First-principles data

compound & space group & case & theory & remark & result & lab value \\
\hline
zinc blende lead telluride & F$\bar{4}$3m, cubic & without spin polarization & HSEsol & - & computed least direct gap 1.54 eV; density 5.95 g/cm³ & PbTe (cubic, Fm-3m): density = 8219 kg/m³ (300 K); PbTe (rocksalt, Fm-3m): smallest direct gap = 0.32 eV (300 K, direct) \\
AgZnGaSe3 & I-42d & - & HSE06 & - & computed least direct gap 1.53 eV; computed band gap with spin-orbit coupling 1.45 eV & - \\
Cs$_{2}$GeTe$_{3}$ & Cmc2$_{1}$, orthorhombic & - & HSE06 & - & computed least direct gap 1.96 eV & - \\
Ga$_{8}$SiO$_{14}$ & Pmc2$_{1}$, orthorhombic & - & HSE06 & - & computed least direct gap 4.06 eV & - \\
ordered ZnSe$_{0.8}$S$_{0.2}$ & R3m, rhombohedral & - & HSE06 & - & computed least direct gap 2.51 eV & ZnSe0.8S0.2 (P63mc): band gap = 2.84 eV (nanostructure, UV-vis absorption edge) \\
KBa$_{4}$Sb$_{3}$O & I4/mcm, tetragonal & - & HSE06 & - & computed least direct gap 1.70 eV & - \\
HoO(NO$_{3}$) & Aem2, orthorhombic & - & HSE06 & 4f levels left out & computed least direct gap 4.70 eV; computed band gap with spin-orbit coupling 4.49 eV & - \\
Y$_{5}$Si$_{3}$N$_{9}$ & Cmce, orthorhombic & - & HSE06 & - & computed least direct gap 3.04 eV & - \\
CsSmZnTe3 & Cmcm & - & HSE06+D3 & 4f levels left out & computed least direct gap 1.98 eV; computed band gap with spin-orbit coupling 1.66 eV & - \\
Bi$_{14}$Te$_{13}$S$_{8}$ & R3, rhombohedral & - & HSE06+D3 & - & computed least direct gap 0.52 eV; computed band gap with spin-orbit coupling 0.48 eV; density 7.81 g/cm³; energy above competing phases 3 meV/atom & - \\
olivine-type cadmium orthogermanate & - & - & HSE06 & - & computed least direct gap 2.81 eV & - \\
tin selenohypodiphosphate (Sn$_{2}$P$_{2}$Se$_{6}$) & P2$_{1}$/c, monoclinic & - & HSE06 & - & computed least direct gap 1.88 eV & band gap = 1.73 eV (single crystal) \\
ordered Mg$_{0.2}$Zn$_{0.8}$Se & I$\bar{4}$, tetragonal & - & HSE06 & - & computed least direct gap 2.71 eV; computed band gap with spin-orbit coupling 2.57 eV & - \\
stillwellite-type BaBAsO$_{5}$ & - & - & HSE06 & - & computed least direct gap 5.85 eV & - \\
potassium sodium indium phosphide K$_{2}$NaInP$_{2}$ & Ibam, orthorhombic & - & r²SCAN & - & computed least direct gap 1.58 eV & - \\
K3Au3Br8 & C2/c & - & HSE06 & - & computed least direct gap 0.83 eV; computed band gap with spin-orbit coupling 0.81 eV & - \\
copper niobium oxide CuNb$_{3}$O$_{8}$ & P2$_{1}$/c, monoclinic & - & HSE06 & - & computed least direct gap 1.86 eV; computed band gap with spin-orbit coupling 1.76 eV & smallest direct gap = 1.45 eV (powder, optical absorption edge), band gap = 1.3 eV (300 K) \\
ZnAl2Se4 & I-4 & - & HSE06 & - & computed least direct gap 3.36 eV; computed band gap with spin-orbit coupling 3.22 eV & band gap = 3.52 eV (at 13 K, by optical spectroscopy, on a single crystal), band gap = 3.68 eV (single crystal, 10 K, direct, from A exciton series limit, E||c, excitonic reflection spectra) \\
Zn$_{3}$TeS$_{2}$ & Cc, monoclinic & - & HSE06 & - & computed least direct gap 2.50 eV; computed band gap with spin-orbit coupling 2.39 eV; density 4.74 g/cm³; energy above competing phases 41 meV/atom & - \\
α-NaFeO2-type SrHfN$_{2}$ & - & - & r2SCANh & - & computed least direct gap 1.83 eV; density 8.59 g/cm³; energy above competing phases 14 meV/atom & - \\
chalcopyrite zinc germanium arsenide & - & - & HSE06+D3 & - & computed least direct gap 1.27 eV; computed band gap with spin-orbit coupling 1.18 eV; density 5.47 g/cm³; energy above competing phases -61 meV/atom & band gap = 1.15 eV, band gap = 1.16 eV (chalcopyrite), density = 5.32 g/cm³ (chalcopyrite) \\
potassium silver phosphide K$_{2}$AgP & Cmcm, orthorhombic & - & HSE06 & - & computed least direct gap 1.94 eV; computed band gap with spin-orbit coupling 1.83 eV & - \\
PdSi7O16 & C2 & - & r2SCAN0 & - & computed least direct gap 2.84 eV; density 2.58 g/cm³; energy above competing phases 189 meV/atom & - \\
CaWO4 & I41/a & - & HSE06 & - & computed least direct gap 5.69 eV; computed band gap with spin-orbit coupling 5.65 eV & - \\